First-principles data

## γ-Si3N4 [Fd-3m], +3% biaxial strain in the (111) plane, other dimensions held
WC results
theoretical minimum direct band gap: 2.703 eV
lab value: unstrained Si3N4 (cubic spinel, Fd-3m): band gap 4.8 eV (powder, soft X-ray absorption and emission spectroscopy)

## monoclinic Y2ScPt6Pd3 [C2/m]
BEEF-vdW results
volume per atom: 17.4 Å^3/atom

## HfRhNiCu [Pmmm], +0.8% biaxial strain in the (001) plane
PBEsol results
theoretical energy gap: 0.00 eV

## rhombohedral NaBa2AgBr6 [R3]
AM05 results
volume per atom: 35.0 Å^3/atom

## orthorhombic Pt2Rh3Au4 [Fmm2]
r²SCAN results
average nearest-neighbor distance around Rh (CN = 12): 2.806 Å

## cubic zirconium oxide
r²SCAN+D3(BJ)-ATM results
volume per atom: 10.9 Å^3/atom
lab value: volume 10.99 Å³/atom (diffraction)

## tetragonal La2Co2SnSi [P4mm]
MACE-MPA-0 (machine-learned potential) results
single-crystal elastic constant C44: 20.61 GPa
ν_H: 0.282
speed of sound (longitudinal, polycrystalline): 3.747 km/s
isotropic aggregate V_S: 2.064 km/s
Debye temperature from elastic constants: 245.2 K

## monoclinic InScGaB2N5 [Cm]
r²SCAN results
mean bond length between the B site and its 4 nearest neighbours: 1.656 Å

## orthorhombic NaLi3Cl4 [Imm2]
AM05 results
effective mass of electrons: 0.50 m_0

## rhombohedral Mg2RuGa3 [R-3m], -1% biaxial strain in the (0001) plane
MS-PBEl results
DOS within ~0.2 eV of E_F: 0.364 states/eV per atom
ΔE vs. the undeformed cell: 2.253 meV/atom
mean in-plane stress σ_∥ (positive = tensile): -2.376 GPa

## trigonal WZrS2Se2 [P3m1]
rVV10 results
DOS within ~0.2 eV of E_F: 0.313 states/eV per atom
polycrystalline shear modulus in the Voigt-Reuss-Hill approximation: 20.51 GPa
VRH-averaged elastic modulus E: 53.74 GPa
single-crystal elastic constant C11: 137.8 GPa
single-crystal elastic constant C12: 59.77 GPa
single-crystal elastic constant C13: 11.64 GPa

## trigonal LuAlWO6 [P312]
AK13 results
directionally averaged hole effective mass (harmonic mean): 2.051 m_0

## orthorhombic In4P3Sb [Amm2]
PBEsol results
lowest ω_opt(Γ) (< 0 if imaginary): 32.61 cm^-1

## trigonal Na3F2Cl [P-3m1]
MS1 results
theoretical minimum direct band gap: 4.709 eV

## orthorhombic Nb3VNi8 [Immm]
r²SCAN results
average nearest-neighbor distance around V (CN = 10): 2.528 Å

## tetragonal TiNiSi4 [P4/mmm], +0.8% biaxial strain in the (100) plane
PBEsol results
DOS within ~0.2 eV of E_F: 0.358 states/eV per atom
free-carrier plasma energy averaged over all directions: 4.121 eV
⟨ρλ⟩ (orientational average): 15.57 10⁻¹⁶ Ω m²
ΔE vs. the undeformed cell: 1.565 meV/atom
mean in-plane stress σ_∥ (positive = tensile): 2.207 GPa